formula; space group; system; functional; remark; result; experimental value
TaWN2; P3m1; +0.8% equibiaxial strain in (0001); DFT-PBEsol; -; "density of states within about 0.2 eV of the Fermi energy 0.621 states/eV per atom; strain energy per atom 1.415 meV per atom; avg. in-plane stress (+ = tension) 2.151 GPa"; -
CsLiTa2O6; Fm-3m; at 2.5 GPa; DFT-PBEsol; -; "lattice parameter along the a axis 8.011 Å; D_calc 7.722 g/cm³; nearest-neighbor distance averaged over all atoms 2.169 Å; mean Cs-site bond distance (CN = 12) 2.832 Å"; -
ScTaSbP; P-6m2; +1.2% uniaxial strain along [0001]; DFT-PBEsol; -; cell volume per atom 19.6 Å3/atom; -
Li2Sr6SbAsO12; R-3; +1.6% equibiaxial strain in (11-20); PW91; -; computed energy band gap 3.00 eV; -
orthorhombic tridymite (SiO2); C2221; +1.2% uniaxial strain along [100]; DFT-PBE; -; "lattice parameter along the a axis 5.109 Å; lattice constant b 8.919 Å; lattice constant c 8.416 Å; D_calc 2.081 g/cm³; nearest-neighbor distance averaged over all atoms 1.620 Å; minimum distance from Si to its nearest neighbors 1.615 Å"; "SiO2 (C2221): a = 5.034, b = 8.755, c = 8.212 Å (diffraction, on the paper's own axes); unstrained SiO2 (α-tridymite, C2221): density = 2.26 g/cm³ (natural mineral)"
SnWO5; Pm; -1% biaxial strain in the (001) plane; DFT-PBEsol; -; cell volume per atom 13.4 Å3/atom; -
GeBiSbTe4; C2/m; -2.4% biaxial strain in the (001) plane; DFT-r2SCAN; -; computed energy band gap 0.00 eV; unstrained GeBiSbTe4 (trigonal, R-3m): band gap = 0.2 eV
AuAgMg2; Fm-3m; -; DFT-PBE; -; "D_calc 8.089 g/cm³; nearest-neighbor distance averaged over all atoms 2.867 Å; lattice parameter along the a axis 6.621 Å; mean Mg-site bond distance (CN = 8) 2.867 Å"; -
Al4AsSb3; Cm; +1.5% equibiaxial strain in (010); DFT-PBE; -; "hole effective mass mh* harmonically averaged over directions 0.159 m_0; strain energy per atom 4.529 meV per atom; avg. in-plane stress (+ = tension) 1.645 GPa"; -
WS2; P63/mmc; +1.2% biaxial strain in the (0001) plane; optB88-vdW; -; "strain energy per atom 4.719 meV per atom; avg. in-plane stress (+ = tension) 3.351 GPa"; -
Sb4SSe2Te3; -; sheet; HSE06@PBE; doubtful; conduction band minimum below the vacuum level 4.43 eV; -
berlinite (AlPO4); -; -1.5% [11-20] uniaxial strain; PET-OMat-S (machine-learned potential); -; "strain energy per atom 0.644 meV per atom; σ_uniaxial (tensile > 0) -0.983 GPa"; -
CsNaF2; R-3m; -; revPBE; -; cell volume per atom 21.0 Å3/atom; -
SrSeO4; F-43m; -; DFT-PBEsol; -; cell volume per atom 17.3 Å3/atom; SrSeO4 (P21/c): volume = 14.52 Å³/atom (diffraction)
Sn2Te3S; Cm; -1.5% equibiaxial strain in (010); rev-vdW-DF2; -; "density of states within about 0.4 eV of the Fermi energy 0.536 states/eV per atom; strain energy per atom 2.122 meV per atom; avg. in-plane stress (+ = tension) -0.665 GPa"; -
PbGe4Se3Te2; R3m; +2.4% equibiaxial strain in (0001); optB88-vdW; -; "strain energy per atom 7.209 meV per atom; avg. in-plane stress (+ = tension) 1.700 GPa"; -